Ni-Ag-Al compound NiAgAl2 in R3m | r²SCAN | calculated band gap: 0.0 eV
WS2 (tungsten sulfide) in P6_3/mmc, +4.5% biaxial strain in (0001), no Poisson relaxation | LDA | calculated smallest direct gap: 1.317 eV; vs experimental value: WS2 (P63/mmc): smallest direct gap 1.97 eV (roughly, as the A exciton's energy, at an unstated temperature, by spectroscopic ellipsometry, on exfoliated multilayer flakes)
Sr2SbCl in P3m1, fixed Ca2SbCl cell | PBEsol | lowest optical phonon at the zone centre (negative if imaginary): 91.26 cm⁻¹
Zr2Si6C5Ge3 in P3m1 | r²SCAN | calculated band gap: 0.0 eV
V3WS8 (vanadium tungsten sulfide) in Imm2 | PBE+D3(BJ) | calculated band gap: 0.0 eV
GeSi2N4 in Pm | PBE | hole mass (harmonic mean over directions): 1.240 m_e
Ta-W-Mo compound TaWMo2 in Fm-3m | rSCAN | density of states within about 0.2 eV of the Fermi level: 0.429 states/eV per atom | mean Fermi velocity: 7.321 10⁵ m/s
NbPdGe (niobium palladium germanide) in P4/nmm | PBEsol | volume: 16 Å³/atom